Simulation summary

- VTi2CN2 (I4mm): r2SCAN energy of formation -1.4 eV/atom
- Nb3W5 (R32): PET-OMat-S (machine-learned potential) shear modulus (Hill average) 70.35 GPa, Young's modulus (Hill average) 191.6 GPa, elastic constant C11 320.1 GPa, elastic constant C12 171.9 GPa, elastic constant C13 200.7 GPa, elastic constant C33 295.0 GPa
- ZrHfCO (P3m1), using the HfZrCN cell parameters: PBEsol density of states within about 0.2 eV of the Fermi level 0.233 states/eV per atom, mean Fermi velocity 4.397 10⁵ m/s, Drude plasma energy (mean over directions) 3.305 eV, Drude plasma energy (in the basal plane) 2.668 eV, Drude plasma energy (along c) 4.306 eV, resistivity times mean free path, ρλ (mean over directions) 21.46 10⁻¹⁶ Ω m²
- Pd2LuSb (Fm-3m): PBEsol (remark: without LO-TO splitting) top optical phonon 131 cm-1
- 3C-SiC (F-43m), sheared by +3.6% between the [001] and [110] axes: PBE+D2 theoretical band gap 1.2 eV; vs measured: unstrained SiC (3C, F-43m): band gap = 2.2 eV (298 K)
- C54-TiSi2, ε = +1.5% along [010], all other strain components zero: PBE density of states within about 0.2 eV of the Fermi level 0.377 states/eV per atom, energy relative to the unstrained cell 2.867 meV/atom, uniaxial stress, positive in tension 4.363 GPa
- AlB2-type ZrB2 (P6/mmm): PET-OMAD-S (machine-learned potential) elastic constant C44 222.7 GPa, highest zone-centre vibration of the computed cell 741.0 cm⁻¹, Poisson's ratio (Hill average) 0.151, longitudinal speed of sound in a polycrystal 8.885 km/s, transverse speed of sound in a polycrystal 5.698 km/s, elastic Debye temperature 862.6 K; vs measured: C44 = 247.5 GPa (single crystal, 300 K), Poisson's ratio = 0.14 (298 K), Debye temperature = 585 K
- O3-RhNaO2, +3% biaxial (0001) strain at constant perpendicular cell length: PET-MAD-S 1.6 (machine-learned potential) energy relative to the unstrained cell 19.10 meV/atom, mean in-plane stress, positive in tension 8.994 GPa
- ordered Ga0.5Al0.5N (Pmc2_1): PBEsol volume 11 Å³/atom
- SnAuY (P6_3mc): r2SCAN (remark: doubtful) phonon-limited resistivity at 300 K 49 μΩ cm
- AlCuHf2 (Fm-3m): PBEsol energy of formation -0.2 eV/atom
- WC-type MoP, [0001] axis strained uniaxially by +1.6%: PBEsol density of states within about 0.2 eV of the Fermi level 0.374 states/eV per atom, mean Fermi velocity 6.422 10⁵ m/s, Drude plasma energy (mean over directions) 5.583 eV, Drude plasma energy (in the basal plane) 5.240 eV, Drude plasma energy (along c) 6.212 eV, resistivity times mean free path, ρλ (mean over directions) 11.07 10⁻¹⁶ Ω m²
- bcc Ba, pressure: 3 GPa: revTPSS volume 48 Å³/atom; vs measured: Ba (Im-3m) at ambient pressure: volume = 63.44 Å³/atom (300 K, diffraction)
- body-centered cubic Li, +0.8% isotropic strain within the (001) plane: PBEsol density of states within about 0.2 eV of the Fermi level 0.479 states/eV per atom, mean Fermi velocity 8.360 10⁵ m/s, Drude plasma energy (mean over directions) 6.728 eV, Drude plasma energy (in the basal plane) 6.716 eV, Drude plasma energy (along c) 6.751 eV, resistivity times mean free path, ρλ (mean over directions) 9.384 10⁻¹⁶ Ω m²; vs measured: unstrained Li (Im-3m): plasma energy = 6.4 eV (by fitting optical data), plasma energy = 6.4 eV (Drude fit to optical data)
- NiLiH2 (P4/mmm): PBEsol density of states within about 0.4 eV of the Fermi level 0.211 states/eV per atom, shear modulus (Hill average) 71.92 GPa, Young's modulus (Hill average) 179.7 GPa, highest zone-centre vibration of the computed cell 1253 cm⁻¹, energy of mixing from NiH and LiH in the Fm-3m structure 5.833 meV/atom, Poisson's ratio (Hill average) 0.249
- δ-TiCu (P4/mmm): PW91 density of states within about 0.2 eV of the Fermi level 1.296 states/eV per atom, mean Fermi velocity 3.697 10⁵ m/s